Simulation summary

Calculations on AgIn4LaMg [#123] with r²SCAN yield a formation energy from the elements of -0.35 eV/atom.
With GGA-PBEsol, we obtain for SrCa2NAs [P4/mmm] (remark: without LO-TO splitting) a highest Γ-point phonon frequency of 337 1/cm.
Calculations on Os3P2Ti2 [#160] with HSE yield a calculated lowest direct bandgap of 0.573 eV.
Calculations on As2LuO8Sc [#119] with GGA-PBEsol yield a B0 of 149 GPa.
Calculations on HfPd2P2 [P-3m1] with GGA-PBEsol (remark: without LO-TO splitting) yield a highest Γ-point phonon frequency of 331 1/cm.
With OFR2, we obtain for diniobium carbide [#164] an average DOS within approximately ±0.2 eV of the Fermi level of 0.389 states/eV per atom.
With GGA-PBEsol, we obtain for Zn3PCl3 [Pm] a static dielectric constant ε0 of 8.3.
Calculations on calcium thioaluminate [#97] with TASK yield a hole effective mass (harmonic mean over directions) of 1.194 m_e.
With PBEsol+D3, we obtain for ZnAlAsSe [R3m] (-1.5% biaxial strain in the (0001) plane) an atomic volume of 21.6 Å³ per atom.
Calculations on CuInMgSTe2 [#8] with HSE yield a calculated E_gap of 0.71 eV.
Calculations on Ti4MgCd [Cmmm] with HSE yield a highest zone-center phonon frequency of the computed cell of 328.0 1/cm and an E_mix (ref. Ti2Mg and Ti2Cd, both I4/mmm) of -26.98 meV per atom.
Calculations on LuO4Sr [#8] with HSE (remark: doubtful: a missing or small moment may come from starting with too little spin, or none; without LO-TO splitting) yield a highest Γ-point phonon frequency of 1224 1/cm.
With r²SCAN, we obtain for Ta5Rh [P4/mmm] (+2% biaxial strain in the (001) plane) an average DOS within approximately ±0.2 eV of the Fermi level of 0.788 states/eV per atom, an elastic strain energy of 13.27 meV per atom and a mean in-plane stress σ∥ (positive = tensile) of 5.796 GPa.
Calculations on LaYSbSe [P2/m] with HSE yield a formation energy from the elements of -1.75 eV/atom.
Calculations on HfS6Sn3Te2 [#156] with r2SCAN+D3(BJ) yield a formation energy from the elements of -0.71 eV/atom.
Calculations on Ga4NP2Sb [#115] with HSE yield a formation energy from the elements of -0.19 eV/atom.
With r²SCAN, we obtain for BeSeTe3Zn3 [#38] a calculated density of 5.418 g/cc, an average nearest-neighbour interatomic distance of 2.461 Å, a cell length a of 4.164 Å, a cell length b of 8.327 Å, a cell parameter along the c axis of 11.79 Å and an average Be-site bond length (4 nearest neighbors) of 2.466 Å.
Calculations on AuH3Rb [#139] with r²SCAN yield a static dielectric constant ε0 of 8.2.
With r²SCAN, we obtain for B6Ta2W [#166] a formation energy from the elements of -0.47 eV/atom.
Calculations on Au2HgGeTe4 [I-42m] with HISS yield an average DOS within approximately ±0.2 eV of the Fermi level of 0.014 states/eV per atom.
Calculations on actinium oxide [#164] (pressurized to 12 GPa) with PBEsol+SOC yield an atomic volume of 16.1 Å³ per atom. Experiment gives Ac2O3 (P-3m1) at ambient pressure a volume of 18.16 Å³/atom (diffraction).
Calculations on BGaP2 [#115] (biaxial ε∥ = -1.2%, (110) plane) with GGA-PBEsol yield a cell length a of 3.468 Å, a cell parameter along the c axis of 5.070 Å, a calculated density of 3.881 g/cc, an average nearest-neighbour interatomic distance of 2.093 Å, a shortest center-to-vertex distance in the P coordination polyhedron of 2.032 Å and a longest P–X distance (X = first-shell neighbor) of 2.277 Å.
Calculations on GeMg2SiSr2 [#99] (-2.25% uniaxial strain parallel to [110]) with GGA-PBEsol yield a softest optical mode frequency at q = 0 (negative if unstable) of 94.07 1/cm.
With r²SCAN, we obtain for VCoAs [P4/nmm] a calculated density of 7.856 g/cc, an average nearest-neighbour interatomic distance of 2.440 Å, a cell length a of 3.546 Å, a cell parameter along the c axis of 6.214 Å and an average Co-site bond length (9 nearest neighbors) of 2.539 Å.
With MS-B86bl, we obtain for rock-salt TiN [Fm-3m] a formation energy from the elements of -1.64 eV/atom. Experimentally, it has a formation enthalpy of -337.9 kJ/mol (B1, 298.15 K).
Calculations on AsO4Sb [#88] with GGA-PBEsol (remark: doubtful: the cell is unstable against strain in DFT) yield a c11 of 197.4 GPa, a c12 of 167.0 GPa, a c13 of 96.85 GPa, a c33 of 181.7 GPa and a c44 of -30.38 GPa.
With HSE, we obtain for Hf4RuV [#123] (remark: not the ground state) a calculated E_gap of 0.00 eV.
Calculations on lanthanum scandate [#148] with r²SCAN yield an atomic volume of 14.4 Å³ per atom. Experimentally, LaScO3 (Pnma) has a volume of 13.31 Å³/atom (diffraction).
Calculations on BaHIO [#186] with MACE-MPA-0 (machine-learned potential) (remark: without LO-TO splitting) yield a highest Γ-point phonon frequency of 3606 1/cm.
With GGA-PBEsol, we obtain for IrMgPbSc [#216] a softest optical mode frequency at q = 0 (negative if unstable) of 99.87 1/cm.
With r²SCAN, we obtain for S4Se2SnTa2 [#12] an average DOS within approximately ±0.2 eV of the Fermi level of 0.168 states/eV per atom.
Calculations on AgHSe [#39] (biaxial ε∥ = +1%, (100) plane) with rVV10 yield an elastic strain energy of 0.280 meV per atom and a mean in-plane stress σ∥ (positive = tensile) of 0.211 GPa.